Crystal; Symmetry; Functional; Enthalpy of formation [eV atom⁻¹]; observed
calcium zirconium oxide (CaZrO3); R-3, no. 148; r2SCAN meta-GGA; -3.58; CaZrO3 (Pnma): formation enthalpy = -1767 kJ/mol (298 K, Kubaschewski's thermochemical tables)
eta-Hf3N2; R-3m; r²SCAN+rVV10; -1.68; -
CdIn3GeN5; C2221, no. 20; r2SCAN meta-GGA; -0.08; -
copper tantalum oxide (CuTaO3); C2/m, no. 12; r²SCAN+U; -2.38; -